Experimentally, AlWO4 (C2/m) has a volume of 9.78 Å³/atom (diffraction).
Q: What does rMS-RPBEl give for orthorhombic AlWO4 in Cmmm?
A: The average volume per atom is 10 Å^3/atom.

In the lab, Y2O3 (Ia-3) shows a volume of 15.07 Å³/atom (298 K, diffraction).
Task: estimate the r2SCAN result for monoclinic Y2O3 in C2/m.
Answer: average volume per atom 14 Å^3/atom

Task: estimate the r2SCAN result for tetragonal InGa3Ba in I4mm.
Answer: volumetric mass density 6.248 g/cc, average nearest-neighbor distance ⟨d_NN⟩ 2.863 Å, lattice constant a 4.723 Å, c lattice constant 10.99 Å and mean bond length between the In site and its 5 nearest neighbours 2.786 Å

Q: What does WC give for trigonal Ge5Sn in P3m1?
A: The average DOS within approximately ±0.2 eV of the Fermi level is 0.056 states/eV per atom.

Task: estimate the r2SCAN result for Ge2Sn2S3Se in R3m (remark: doubtful: it relaxed to a cell whose proportions differ from the given one's by over 8%).
Answer: theoretical minimum vertical band gap 0.421 eV

Task: estimate the LDA result for MgO2 in Pa-3.
Answer: Voigt–Reuss–Hill shear modulus 93.48 GPa, Young's modulus (Voigt–Reuss–Hill average) 233.1 GPa, C11 288.8 GPa, C12 85.73 GPa and C44 88.46 GPa

Q: What does PET-OMat-S (machine-learned potential) give for NbIrCo in P63/mmc (+3.6% uniaxial strain along [11-20], other dimensions held) (remark: without LO-TO splitting)?
A: The highest phonon wavenumber at q = 0 (without LO–TO splitting) is 214 cm-1.

Task: estimate the PBEsol+DMFT result for hexagonal Mn2SrH6 in P6/mmm.
Answer: largest screened d-shell local moment in the paramagnetic phase 3.297 μ_B and largest unscreened (instantaneous) d-shell local moment 3.513 μ_B